Calculated properties

- C₁₈H₁₈Cl₂N₂O₂ in P1̄, -2% biaxial strain in the (010) plane: HSE06+D3(BJ) theoretical minimum direct band gap 3.872 eV, hole eff. mass (directional harmonic avg.) 2.851 mₑ
- As₂Hf₃Sb₂Zr in P3̄m1, +1.5% biaxial strain in the (10-10) plane: DFT-r2SCAN (remark: doubtful: the average over energy may be far from the value at the Fermi level itself, and can even change the other way) near-Fermi-level density of states (DOS, window half-width ≈ 0.4 eV) 0.275 states/eV per atom
- C3H3N7S3 in P-1: r2SCAN+D3(BJ) cell volume per atom 13.5 A^3/atom
- C10H16N4O4 in P21/c, at 2 GPa: HSE06+D3(BJ) cell volume per atom 8.4 A^3/atom [experiment: C10H16N4O4 (P21/c) at ambient pressure: volume 9.65 Å³/atom (diffraction)]
- Te₄Ti₂V in P1̄, +2.4% biaxial strain in the (001) plane, other dimensions held: DFT-r2SCAN total magnetic moment per atom 0.29 μB per atom
- Cu₂N₂Ti in P3̄m1: DFT-r2SCAN formation energy -0.47 eV per atom
- C15 NbCo2 in Fd-3m, -3.6% uniaxial strain along [111]: r2SCAN-L (remark: doubtful: the average over energy may be far from the value at the Fermi level itself, and can even change the other way) near-Fermi-level density of states (DOS, window half-width ≈ 0.2 eV) 1.569 states/eV per atom
- BaBi₂HfO₆ in R3, on the lattice of SrBi2HfO6: DFT-PBEsol median optical transition energy 6.067 eV